Simulation summary

When unstrained NaF (NaCl structure, Fm-3m) is measured, the band gap is 11.6 eV. According to PBE, villiaumite (sodium fluoride) (+0.75% (111) biaxial strain) has a calculated bandgap energy of 6.07 eV. When unstrained Y2C3 (Pu2C3 type, I-43d) is measured, the band gap is 0 eV (a metal, no gap). According to LDA, Y2C3 (space group I-43d) (+1.5% biaxial strain in the (001) plane) has a calculated bandgap energy of 0.00 eV. As measured, ScPb2NbO6 (alloy, Pm-3m) has a band gap of 3.2 eV (optical absorption edge). According to HSE06, orthorhombic ScPb$_2$NbO$_6$ (space group Pmm2) has a calculated bandgap energy of 3.45 eV. At the HSE06@PBE level, rhombohedral calcium metaniobate (CaNb$_2$O$_6$) (space group R3) shows a calculated bandgap energy of 5.10 eV. In the lab, unstrained WSe2 (2H, P63/mmc) shows a band gap of 1.2 eV (bulk, indirect). At the PBE+D3(BJ) level, 2H-tungsten diselenide (space group P6$_3$/mmc) (+3% strain applied along the [11$\bar{2}$0] axis) shows a calculated bandgap energy of 0.85 eV. According to PBEsol, Be2YNbSi2 (space group P-3m1) (-2% biaxial strain in the (0001) plane) has a calculated bandgap energy of 0.00 eV. At the PBEsol level, rhombohedral Na$_2$Nb$_3$S$_6$ (space group R32) (under uniaxial strain of +2% in the [0001] direction, other dimensions fixed) shows a calculated bandgap energy of 0.00 eV. According to HSE06, trigonal ordered Sc$_{0.75}$Al$_{0.25}$N (space group P3m1) (using the In$_3$AlN$_4$ cell parameters) has a calculated bandgap energy of 4.01 eV. According to PBE, a two-dimensional structure of ZrSeTe (both in-plane lattice constants changed by +2%) (remark: doubtful: the gap is so narrow that the bands may be crossed or inverted) has a calculated bandgap energy of 0.06 eV. Experimentally, Ag0.5In0.5ZnS2 (alloy) has an optical gap of 1.95 eV (solid solution of ZnS and AgInS2). At the PBE level, AgZn2InS4 (space group I-42m) shows a calculated bandgap energy of 1.09 eV. According to WC, hexagonal Ti$_3$Co$_3$GeSi$_2$ (space group P$\bar{6}$2m) (at 6 GPa) has a calculated bandgap energy of 0.00 eV. According to GW (G0W0@PBE), GaAl2P3 (space group P3m1) (-2.4% biaxial strain in the (0001) plane) has a calculated bandgap energy of 1.96 eV. Experiment gives MgZn2O3 (alloy, P63mc) a band gap of 3.99 eV (film, optical transmission). At the HSE06@PBE level, orthorhombic MgZn$_2$O$_3$ (space group Imm2) (strained +1.8% in shear between [001] and [100]) shows a calculated bandgap energy of 3.13 eV. At the PBE level, Ti7CN6 (space group R-3m) (-2.4% uniaxial strain along [0001]) shows a calculated bandgap energy of 0.00 eV. At the PBE level, trigonal Co$_2$CuIn (space group P3m1) (using the Co$_2$CuAl cell parameters) shows a calculated bandgap energy of 0.00 eV. At the LAK level, a two-dimensional structure of ordered SnS$_{0.5}$Se$_{0.5}$ (+0.8% in-plane uniaxial strain perpendicular to the shortest lattice vector) shows a calculated bandgap energy of 1.40 eV. Experimentally, unstrained Cs2PtI6 (Fm-3m) has a band gap of 1.3 eV (powder, experimental gap). According to GLLB-SC, cubic cesium platinum iodide (Cs$_2$PtI$_6$) (space group Fm$\bar{3}$m) (+1.2% (001) biaxial strain) has a calculated bandgap energy of 1.14 eV. In experiments on unstrained Te (hexagonal, P3121), the band gap is 0.33 eV. At the r2SCAN+D4 level, trigonal Te (space group P3121) (+2% uniaxial strain along [1-100], other dimensions held) shows a calculated bandgap energy of 0.48 eV. According to HSE06@PBE, InGaAl2AsP2Sb (space group Pm) (+0.75% shear strain between [001] and [010]) has a calculated bandgap energy of 0.94 eV. At the PBEsol level, tetragonal Ba$_3$SnTi$_2$O$_9$ (space group P4/mmm) (using the Pb$_3$SnTi$_2$O$_9$ cell parameters) shows a calculated bandgap energy of 1.80 eV. According to GW (G0W0@PBE), orthorhombic perovskite rubidium niobate (under uniaxial strain of +2.4% in the [001] direction, other dimensions fixed) has a calculated bandgap energy of 3.79 eV. At the LDA level, tetragonal PbSiGe$_2$ (space group P$\bar{4}$m2) (+2.4% strain applied along the [100] axis) shows a calculated bandgap energy of 0.00 eV. In the lab, RbF (Fm-3m) shows a band gap of 10.3 eV. At the HSE06+D4 level, B1 rubidium fluoride shows a calculated bandgap energy of 7.44 eV. Experimentally, GaP (wurtzite, P63mc) has a band gap of 2.13 eV (nanostructure, 4 K). According to GW (G0W0@PBE), hexagonal gallium phosphide has a calculated bandgap energy of 2.05 eV. At the HSE06@PBE level, trigonal ordered In$_{0.5}$Ga$_{0.5}$S$_{0.375}$Se$_{0.625}$ (space group P3m1) shows a calculated bandgap energy of 1.23 eV. At the HSE06 level, skutterudite iridium triantimonide (-1.6% strain applied along the [111] axis) shows a calculated bandgap energy of 0.70 eV. According to revPBE, a sheet of InGaSSe has a calculated bandgap energy of 1.43 eV. At the LDA level, trigonal ordered Si$_{0.5}$Sn$_{0.5}$ (space group P3m1) (-0.5% (0001) biaxial strain) shows a calculated bandgap energy of 0.44 eV. At the AM05 level, cubic Mo$_6$SnAs (space group Pm$\bar{3}$) shows a calculated bandgap energy of 0.00 eV. According to AM05, trigonal Hf$_2$TiO$_6$ (space group P$\bar{3}$m1) has a calculated bandgap energy of 1.84 eV. At the r²SCAN level, OsTcO6 (space group P4/mmm) (at 16 GPa) shows a calculated bandgap energy of 0.00 eV. According to RPBE, trigonal In$_2$GaAs$_3$ (space group P3m1) has a calculated bandgap energy of 0.00 eV.